IrGe in Pnma (strained +1.8% in shear between [100] and [001]) was studied in SevenNet-0 (machine-learned potential), where its energy relative to the unstrained cell equals 0.669 meV/atom and its shear stress equals 0.763 GPa. Experimentally, Cr2GaN (P63/mmc) has an ordered moment of 1.56 μB (for Cr, 6 K, neutron powder diffraction). Cr2GaN in R3m (spin-polarized, FM) was studied in SOGGA, where its density of states within about 0.4 eV of the Fermi level equals 1.020 states/eV per atom, its spin polarisation near the Fermi level equals 8.68 % and its largest spin moment on one atom equals 0.284 μB. FePt2Ga in I4/mmm was studied in PET-OMat-S (machine-learned potential), where its energy of formation equals -0.39 eV per atom. Within DFT-r2SCAN, PbSrCrSnO6 in F-43m is found to have a volume of 12.4 Å³ per atom. CeAu2P2 in I4/mmm was studied in DFT-PBEsol, where its density equals 10.78 g/cm³, its mean distance to the nearest neighbour equals 2.587 Å, its lattice constant a equals 3.958 Å, its lattice constant c equals 11.72 Å and its mean distance from the Au site to its 4 nearest neighbours equals 2.664 Å. TiNi2Ga in P4/mmm (+1.6% equibiaxial strain in (001), other strain components zero) was studied in PET-OMat-S (machine-learned potential), where its energy relative to the unstrained cell equals 6.356 meV/atom and its mean in-plane stress, positive in tension equals 4.716 GPa. Pb2HgS2Cl2 in C2/m (under biaxial strain of +2% in the (001) plane) was studied in DFT-HSE06, where its longest distance from Cl to its first shell of neighbours equals 3.851 Å and its strain normal to the (001) plane equals 0.681 %. Within BLYP, MgCdZnSe3 in P63mc is found to have a hole mass (harmonic mean over directions) of 0.335 m_e. Mg4LaGe3 in P4/mmm was studied in r2SCAN+SOC, where its energy of formation equals -0.49 eV per atom. Experimentally, Ba2Nb5O9 (P4/mmm) has a volume of 13.29 Å³/atom (diffraction). Within DFT-r2SCAN, Ba2Nb5O9 in P4/mmm is found to have a volume of 13.4 Å³ per atom. Zr3C4 in Immm was studied in DFT-r2SCAN, where its density equals 6.155 g/cm³, its mean distance to the nearest neighbour equals 2.047 Å, its lattice constant a equals 3.192 Å, its lattice constant b equals 3.375 Å, its lattice constant c equals 16.11 Å and its mean distance from the C site to its first shell of neighbours equals 2.173 Å. AlPGeS in P3m1 (keeping the AlPSiS lattice) was studied in HLE16, where its mean electron mass equals 0.74 electron masses. Pd2NiSi2 in P3m1 was studied in DFT-r2SCAN, where its density of states within about 0.2 eV of the Fermi level equals 0.608 states/eV per atom. CaLaLiSSe2 in Cmcm was studied in PET-MAD-S 1.6 (machine-learned potential), where its shear modulus (Hill average) equals 19.80 GPa, its Young's modulus (Hill average) equals 52.02 GPa, its Poisson's ratio (Hill average) equals 0.314, its longitudinal speed of sound in a polycrystal equals 4.167 km/s, its transverse speed of sound in a polycrystal equals 2.170 km/s and its elastic Debye temperature equals 248.1 K. Within PET-MAD-S 1.6+D3(BJ) (machine-learned potential), KVN2 in Fd-3m is found to have a volume of 17.1 Å³ per atom. RbKC2O2 in Cmcm was studied in DFT-HSE06 (remark: doubtful), where its hole mass (harmonic mean over directions) equals 2.626 m_e. Within DFT-r2SCAN, Zn2SnO4 in C2/m is found to have a volume of 12.5 Å³ per atom. SrCd6Zn4 in P-6m2 was studied in r2SCAN+rVV10+SOC, where its density of states within about 0.4 eV of the Fermi level equals 0.270 states/eV per atom. Hf2NbNi4Ge4 in Immm was studied in MACE-MPA-0 (machine-learned potential), where its bulk modulus equals 174 GPa. CaMnRuGe2 in I-4m2 (uud state) was studied in TM, where its net moment equals 0.18 μB per atom. Within DFT-r2SCAN, Au3AgSn3 in Cm is found to have a density of states within about 0.2 eV of the Fermi level of 0.350 states/eV per atom. Lu3C2 in P-3m1 was studied in HSEsol+SOC, where its volume equals 19.0 Å³ per atom. Within DFT-PBEsol, PbMgSn3Se2Te3 in Amm2 (under biaxial strain of +1% in the (001) plane) is found to have a volume of 29.2 Å³ per atom. Na6CdSn2 in C2/m (6 GPa) was studied in revTPSS, where its density of states within about 0.2 eV of the Fermi level equals 0.169 states/eV per atom. AgNCO in Cm was studied in DFT-HSE06, where its computed band gap equals 3.75 eV. Within DFT-HSE06, MgSnH6 in R-3 is found to have a density of 2.833 g/cm³, a mean distance to the nearest neighbour of 1.854 Å, a lattice constant a of 4.821 Å, a lattice constant c of 13.03 Å and a mean distance from the H site to its 2 nearest neighbours of 1.887 Å. Within optB88-vdW, simple cubic Si (under biaxial strain of +2.25% in the (001) plane) (remark: doubtful: the k-mesh, or the interpolation on it, may be too coarse) is found to have an energy relative to the unstrained cell of 11.38 meV/atom and a mean in-plane stress, positive in tension of 4.330 GPa. NaAuTe2 in C2/m (+2% equibiaxial strain in (001), other strain components zero) was studied in r2SCAN+rVV10, where its density of states within about 0.2 eV of the Fermi level equals 0.167 states/eV per atom and its mean Fermi velocity equals 8.353 10⁵ m/s. Within DFT-HSE06, Tl6WO12 in R-3 is found to have a computed band gap of 1.45 eV. Y4Rh3Pt in P4/mmm was studied in PET-MAD-S 1.6 (machine-learned potential), where its bulk modulus equals 101 GPa. Within r2SCAN+rVV10, PbGeO3 in Pmmn is found to have a median energy of the optical transitions of 7.068 eV. NbSe2 in Fmm2 was studied in SCAN+rVV10, where its density of states within about 0.2 eV of the Fermi level equals 0.896 states/eV per atom and its mean Fermi velocity equals 2.395 10⁵ m/s.